Computed values

Compound & Space group & System & Method & Remark & Result & experiment \\
\hline
SnCu$_{2}$Bi & Pmmn, #59 & - & PBE & doubtful: it includes the strain energy of another functional's geometry & heat of formation 0.18 eV atom⁻¹ & - \\
Al$_{6}$PAs$_{2}$Sb$_{3}$ & P3m1, #156 & (0001) plane strained biaxially by +2.25%, remaining dimensions unchanged & PBEsol & - & effective mass of electrons 0.19 m₀ & - \\
ZnCaO$_{2}$ & R$\bar{3}$m, #166 & - & LDA+U & - & effective mass of electrons 0.33 m₀ & - \\
LaRbOSe & Pmm2, #25 & - & PBE & - & mean atomic volume 33.0 A^3/atom & - \\
V$_{2}$ScN$_{2}$I & P$\bar{6}$m2, #187 & - & PET-OMat-S (machine-learned potential) & - & heat of formation -0.76 eV atom⁻¹ & - \\
C40 TaSi$_{2}$ & P6$_{4}$22, #181 & under uniaxial strain of -3% in the [1$\bar{1}$00] direction & r2SCAN & - & mean transverse strain ε$_{trans}$ 0.480 % & - \\
AlCuNi & Cm, #8 & under uniaxial strain of -1.2% in the [001] direction & PBE & - & a 10.85 Å; b 2.721 Å; c 5.140 Å; density 6.706 g/cm³; mean nearest-neighbour distance 2.479 Å; shortest Ni–X distance (X in the first shell) 2.452 Å & - \\
Ge$_{2}$C & P$\bar{3}$m1, #164 & - & PBE & - & density 4.901 g/cm³; mean nearest-neighbour distance 2.109 Å; a 3.716 Å; c 8.911 Å; ⟨d$_{NN}$⟩ (C site, 4-fold coordination) 2.130 Å & - \\
BiTe & R$\bar{3}$m, #166 & - & GFN1-xTB (tight binding) & doubtful: it relaxed to a cell whose proportions differ from the given one's by over 8% & mean atomic volume 28.6 A^3/atom & BiTe (P-3m1): volume 33.94 Å³/atom (diffraction) \\
Zn$_{3}$MgO$_{4}$ & Amm2, #38 & - & GW (G0W0@PBE) & - & calculated VBM–CBM gap 2.64 eV & Mg0.25Zn0.75O (alloy, wurtzite, P63mc): band gap 3.8 eV (film, 300 K, optical absorption) \\
forsterite (Mg$_{2}$SiO$_{4}$) & Pnma, #62 & under uniaxial strain of +1.6% in the [100] direction & rigid-ion Morse (force field) & - & mean atomic volume 10.7 A^3/atom & unstrained Mg2SiO4 (Pnma): volume 10.37 Å³/atom (diffraction) \\
VTi$_{2}$HfO$_{8}$ & Cm, #8 & under biaxial strain of +3% in the (001) plane & PBE & - & a 12.81 Å; b 3.953 Å; c 6.553 Å; density 4.752 g/cm³; mean nearest-neighbour distance 1.900 Å; shortest Hf–X distance (X in the first shell) 2.011 Å & - \\